NaCl-type KI: theory against experiment

Bulk modulus. Calculations give 12.1 GPa with revPBE+D3, 10.65 GPa with PBE, 13.1 GPa with PBE+D3, 10 GPa with B3LYP, 13.7 GPa with optB88-vdW, 11 GPa with HSE06, 12.23 GPa with PBEsol, 12.24 GPa with PET-OMAD-S (machine-learned potential), 16.03 GPa with LDA, 11 GPa with PBE0, 8.3 GPa with RPBE, 11.4 GPa with BEEF-vdW, 13.6 GPa with vdW-DF3-opt2 and 10.2 GPa with revTPSS. Measurements give 12.7 GPa (4.2 K) and 12.2 GPa (adiabatic).

Electronic dielectric constant. Calculations give 3.12 with LDA, 2.949 with PBEsol, 2.68 with r²SCAN+rVV10 with independent particles and G0W0's gap, on the r²SCAN+rVV10 structure, 2.64 with r²SCAN0, 2.97 with r²SCAN shifted to the HSE06 gap with spin–orbit coupling, 2.68 with BLYP, 2.67 with PBE0, 2.78 with r2SCAN, 2.78 with r²SCAN, on the r²SCAN+rVV10 structure, 2.67 with HSE06, 2.69 with r²SCANh, 2.91 with PBE+D3, 2.62 with revPBE and 2.8 with PBE. Measurements give 2.69 (rock-salt, square of optical refractive index), 2.7 (cubic), 2.68 (rock salt) and 2.62.

Cohesive energy. Calculations give 2.59 eV/atom with PBE, 2.88 eV/atom with r²SCAN+rVV10, 2.88 eV/atom with diffusion Monte Carlo on cohesion (with LDA's fixed nodes) and 2.76 eV/atom with r2SCAN. In the lab it is 2.71 eV per atom (NaCl structure).